According to HSE06, chalcopyrite-type CuPN<sub>2</sub> (uniaxial strain ∥ [001]: -0.8%) has an atomic volume of 10 Å³ per atom.
At the PET-MAD-S 1.6+D3(BJ) (machine-learned potential) level, monoclinic BiSb<sub>3</sub>S<sub>2</sub>Se<sub>2</sub>Te<sub>2</sub> [Pm, #6] shows an atomic volume of 29 Å³ per atom.
In the lab, C6H9FO4 (P212121) at ambient pressure shows a volume of 8.98 Å³/atom (150 K, diffraction). According to r²SCAN+D3(BJ), orthorhombic C<sub>6</sub>H<sub>9</sub>FO<sub>4</sub> [P2<sub>1</sub>2<sub>1</sub>2<sub>1</sub>, #19] (at 2 GPa) has an atomic volume of 8 Å³ per atom.
According to MS0, tetragonal As<sub>2</sub>O<sub>2</sub>Se [I4/mmm, #139] has an atomic volume of 14 Å³ per atom.
According to LDA+U, trigonal Li<sub>2</sub>VF<sub>6</sub> [P-31m, #162] has an atomic volume of 10 Å³ per atom.
At the r2SCAN level, cubic Rh<sub>3</sub>Co [Pm-3m, #221] (remark: doubtful) shows an atomic volume of 13 Å³ per atom.
Experimentally, C5H13O3P (P21/c) at ambient pressure has a volume of 8.98 Å³/atom (100 K, diffraction). According to HSE06+D3, monoclinic C<sub>5</sub>H<sub>13</sub>O<sub>3</sub>P [P2<sub>1</sub>/c, #14] (at 1 GPa) has an atomic volume of 8 Å³ per atom.
As measured, TaSe2 (P63/mmc) has a volume of 21.67 Å³/atom (diffraction). At the r²SCAN+D3(BJ) level, 4Hb-TaSe2 [P63/mmc] shows an atomic volume of 22 Å³ per atom.
According to r2SCAN, hexagonal Mn<sub>2</sub>C [P6<sub>3</sub>/mmc, #194] has an atomic volume of 9 Å³ per atom.
At the r2SCAN level, Hg2Cd6S7Se [P3m1] shows an atomic volume of 26 Å³ per atom.
At the PBEsol level, cubic CoNi<sub>5</sub>O<sub>8</sub> [F-43m, #216] (remark: doubtful) shows an atomic volume of 9 Å³ per atom.
According to HSE06, cubic TiNb<sub>4</sub>Mo [F-43m, #216] has an atomic volume of 18 Å³ per atom.
At the r2SCAN level, YCu [Cmcm] shows an atomic volume of 22 Å³ per atom.
According to MACE-MPA-0 (machine-learned potential), Ba3CaSn2O9 [P-3m1] (-1% biaxial strain in the (10-10) plane) has an atomic volume of 16 Å³ per atom.
At the rev-vdW-DF2 level, TiMn2Te6 [C2/m] shows an atomic volume of 26 Å³ per atom.
At the mBEEF level, hexagonal Hf<sub>6</sub>PdGa<sub>2</sub> [P-62m, #189] shows an atomic volume of 19 Å³ per atom.
When unstrained C4H4GaI3N2 (P-1) is measured, the volume is 19.56 Å³/atom (123 K, diffraction). At the r²SCAN+D4 level, C4H4GaI3N2 [P-1] (-1.2% biaxial strain in the (010) plane) shows an atomic volume of 19 Å³ per atom.
According to PBEsol, Pb2Cd2SnS5 [I4mm] has an atomic volume of 23 Å³ per atom.
At the MACE-MPA-0 (machine-learned potential) level, monoclinic Ge<sub>3</sub>PbC<sub>4</sub> [Pm, #6] shows an atomic volume of 16 Å³ per atom.
At the PBEsol level, orthorhombic ordered Zr<sub>0.5</sub>Ti<sub>0.5</sub>Si [Pmm2, #25] (at 6 GPa) shows an atomic volume of 15 Å³ per atom.
Measurements on unstrained C24H20Si (P-421c) find a volume of 10.29 Å³/atom (293 K, diffraction). At the rVV10 level, tetragonal C<sub>24</sub>H<sub>20</sub>Si [P-42<sub>1</sub>c, #114] (-0.5% isotropic strain within the (110) plane) shows an atomic volume of 9 Å³ per atom.
According to PBEsol, cubic Mg<sub>2</sub>SnSe<sub>4</sub> [Fd-3m, #227] has an atomic volume of 25 Å³ per atom.
At the r2SCAN level, Hf2NbC2N [Imm2] shows an atomic volume of 12 Å³ per atom.
At the r2SCAN level, tetragonal BaTiSe<sub>3</sub> [I4/mcm, #140] shows an atomic volume of 26 Å³ per atom.
According to PET-MAD-S 1.6 (machine-learned potential), rhombohedral TiMoCN [R3m, #160] (at 9 GPa) has an atomic volume of 10 Å³ per atom.
At the r2SCAN level, orthorhombic Zr<sub>2</sub>N<sub>2</sub>Te [Immm, #71] shows an atomic volume of 20 Å³ per atom.
According to rigid-ion Morse (force field), tetragonal Ca<sub>3</sub>GeO<sub>5</sub> [I4/mcm, #140] has an atomic volume of 13 Å³ per atom.
At the MACE-MPA-0 (machine-learned potential) level, orthorhombic LaIrGaSi [Cmcm, #63] shows an atomic volume of 21 Å³ per atom.
At the rev-vdW-DF2 level, monoclinic PSeCl [P2<sub>1</sub>/m, #11] shows an atomic volume of 23 Å³ per atom.
At the HSE06 level, tetragonal AgAuGa<sub>2</sub>Se<sub>4</sub> [I-4, #82] (uniaxial strain ∥ [100]: +2.25%) shows an atomic volume of 25 Å³ per atom.
At the PET-MAD-S 1.6 (machine-learned potential) level, orthorhombic RbAg<sub>3</sub>Br<sub>6</sub> [Cmmm, #65] shows an atomic volume of 31 Å³ per atom.
At the HSE06 level, orthorhombic Fe<sub>3</sub>CoPtNi<sub>7</sub> [Pmmm, #47] shows an atomic volume of 12 Å³ per atom.